Simulation summary

When CsIO3 in R3m (-0.8% biaxial strain in the (0001) plane) is calculated with DFT-r2SCAN (remark: doubtful: two programs disagree under PBEsol), the calculated E_g is 3.38 eV. In experiments on unstrained CsIO3 (R3m), the band gap is 4.2 eV (powder). When AlGaCuAu in F4̄3m, #216 (constrained to the NiCuGaAl lattice) is calculated with DFT-PBEsol, the DOS within ~0.2 eV of E_F is 0.309 states/eV per atom and the average Fermi velocity is 7.471 10⁵ m/s. We ran evGW@r²SCAN on Mo2VReTe8 in Imm2 (+2% biaxial strain in the (010) plane, other dimensions held) and found that its calculated E_g^dir is 1.085 eV. When InAuPd₂ in P4/mmm, #123 is calculated with AM05, the formation energy from the elements is -0.46 eV atom⁻¹. We ran DFT-PBEsol on V₂CaSe₄ in C2/m, #12 and found that its net spin moment is 0.57 μB/atom. We ran vdW-DF3-opt2 on Fe₄Hf₅Ge in P4/mmm, #123 and found that its DOS within ~0.2 eV of E_F is 0.485 states/eV per atom. We ran HISS on 1T-SiTe2 in P-3m1 (+1.5% uniaxial strain along [11-20]) (remark: doubtful: the k-mesh, or the interpolation on it, may be too coarse) and found that its DOS within ~0.2 eV of E_F is 0.283 states/eV per atom and its average Fermi velocity is 5.105 10⁵ m/s. We ran AM05 on YInGaScN₄ in Pm, #6 and found that its calculated E_g^dir is 1.877 eV. When Nb5MnPt4 in P4/mmm is calculated with DFT-r2SCAN, the formation energy from the elements is -0.49 eV atom⁻¹. We ran DFT-PBEsol on Zr2GeSiO8 in I-4 and found that its average volume per atom is 10.1 Å3/atom. When Zr₂K₂O₅ in C2/m, #12 (constrained to the K₂Ti₂O₅ lattice) is calculated with B3LYP, the strong-absorption onset (α = 10 μm⁻¹) is 6.683 eV, the optical reflectivity at a wavelength of 589 nm is 8.262 %, the RI at 589 nm is 1.807, the 589 nm extinction coefficient is 0.000, the RI at 193 nm is 2.262 and the 193 nm extinction coefficient is 0.069. We ran r²SCAN0 on Ir₂VYSb₂ in Pmn2₁, #31 and found that its calculated E_g is 2.03 eV. We ran HSE06+D3 on CO₂ in Pbcn, #60 (at a pressure of 4.5 GPa) and found that its maximum first-shell O–neighbour separation r_max is 1.160 Å and its relative volume change is -24.73 %. When InZnCe in P6₃/mmc, #194 is calculated with DFT-r2SCAN, the DOS within ~0.2 eV of E_F is 1.248 states/eV per atom, the spin polarisation in the vicinity of the Fermi level is 54.85 % and the max. atomic spin moment m_s is 1.105 μ_B. When Ag₂PdO in Cmcm, #63 is calculated with MACE-MPA-0 (machine-learned potential), the formation energy from the elements is -0.18 eV atom⁻¹. When TaTi5Pt2 in P-4m2 is calculated with PET-OMat-S (machine-learned potential), the compression modulus is 166 GPa. We ran MACE-MPA-0 (machine-learned potential) on Lu4Sn3PbO14 in R-3m and found that its Hill-averaged shear modulus G_H is 97.23 GPa, its modulus of elasticity (Hill average) is 248.7 GPa, its C11 is 329.8 GPa, its C12 is 128.5 GPa, its C13 is 128.0 GPa and its C33 is 265.9 GPa. We ran DFT-r2SCAN on Sn₂CdAs₂ in R3̄m, #166 and found that its DOS within ~0.2 eV of E_F is 0.270 states/eV per atom. When SnRhTa₄ in I422, #97 is calculated with optB86b-vdW, the calculated E_g is 0.00 eV. We ran DFT-HSE06 on FeNaK₂Br₆ in Fm3̄m, #225 (remark: not the ground state) and found that its net spin moment is 0.50 μB/atom. We ran vdW-DF2 on Al₂Fe₃Mn in Cmmm, #65 (remark: doubtful: it includes the strain energy of another functional's geometry) and found that its formation energy from the elements is -0.22 eV atom⁻¹. We ran SCAN+rVV10 on Co2AlSn in I4/mmm (remark: doubtful: it includes the strain energy of another functional's geometry) and found that its energy difference ΔE with respect to the P4/mmm arrangement having 67% dissimilar-atom pairs is -13.35 meV per atom. We ran DFT-r2SCAN on HfBaAs₂O₈ in P3̄m1, #164 and found that its C13 is 26.19 GPa, its C33 is 81.60 GPa, its C44 is 41.40 GPa, its ν_H is 0.254, its polycrystalline longitudinal sound velocity is 4.861 km/s and its polycrystalline transverse sound velocity is 2.791 km/s. We ran WC on Ti₂ZrHfO₈ in P4̄2m, #111 and found that its average volume per atom is 10.3 Å3/atom. When Co₃Fe in P4/mmm, #123 is calculated with DFT-HSE06 (remark: not the ground state), the net spin moment is 1.24 μB/atom. We ran DFT-r2SCAN on Mg₂BaO₃ in Immm, #71 and found that its m_e* is 0.55 m_e. We ran DFT-r2SCAN on In₂SmO₄Cl in P4/mmm, #123 and found that its net spin moment is 0.61 μB/atom. When Sr2CoAl in R3m is calculated with N12, the DOS within ~0.2 eV of E_F is 0.846 states/eV per atom and the average Fermi velocity is 3.146 10⁵ m/s. We ran MS-B86bl on NbRu2CoAl2 in Pmma and found that its formation energy from the elements is -0.57 eV atom⁻¹. We ran DFT-r2SCAN on PbSi5C3Ge3 in P3m1 and found that its formation energy from the elements is 0.26 eV atom⁻¹. We ran DFT-r2SCAN on CuGeNS in R3m and found that its DOS within ~0.2 eV of E_F is 0.123 states/eV per atom. We ran optB86b-vdW on Sr3As2 in Immm (remark: doubtful: it includes the strain energy of another functional's geometry) and found that its E − E(P3̄m1) is 115.9 meV per atom.